DFT results

Mn₂YGeSi [I4mm, no. 107] by r²SCAN => density 5.72 g/cm³, decomposition energy (negative if stable) 4 meV atom⁻¹, cohesive energy per atom 4.43 eV per atom, electronic density of states at the Fermi level N(E<sub>F</sub>) 0.69 per eV per atom
K<sub>2</sub>O [P4/nmm] by r²SCAN => density 2.51 g/cm³, decomposition energy (negative if stable) 66 meV atom⁻¹, cohesive energy per atom 2.61 eV per atom; vs measured: K2O (Fm-3m): cohesive energy = 791 kJ/mol (atomization energy of the solid, per formula unit); K2O (phase not stated): density = 2.32 g/cm³ (293 K, cubic)
Al2TiS4 [P-4m2] by r2SCAN+rVV10 => formation energy from the elements -1.3 eV per atom
NaIn<sub>2</sub>Bi [I4/mmm] by r2SCAN+rVV10 => formation energy from the elements -0.2 eV per atom
GaTi4SbO12 [Fdd2] by r2SCANh => computed band gap in the presence of spin-orbit coupling 3.17 eV, density 5.08 g/cm³, decomposition energy (negative if stable) 6 meV atom⁻¹
Y<sub>2</sub>CoNi<sub>9</sub> [Imm2] by r²SCAN => formation energy from the elements -0.3 eV per atom
CoWO₇Se [P2₁, no. 4] by r2SCAN+U+rVV10 => computed min. direct gap 1.32 eV
BaSbTe<sub>3</sub> [P2<sub>1</sub>/m] by r²SCAN => mean atomic volume 37 Å^3/atom; vs measured: BaSbTe3 (P212121): volume = 35.51 Å³/atom (diffraction)
Cs<sub>9</sub>Au<sub>7</sub>Sn<sub>2</sub> [P-42m] by r²SCAN => computed E<sub>gap</sub> 0.2 eV
Lu<sub>3</sub>GaC [Pm-3m] by GGA-PBEsol => bulk elastic modulus 94 GPa
Rb<sub>2</sub>NiAs<sub>2</sub> [Cmcm] by r²SCAN => formation energy from the elements -0.5 eV per atom
B1 CaO by derived from diffusion Monte Carlo on cohesion (with LDA's fixed nodes) and from the RPA on formation and cohesion (on r2SCAN's orbitals) => RPA underestimate of E<sub>coh</sub> 0.25 eV per atom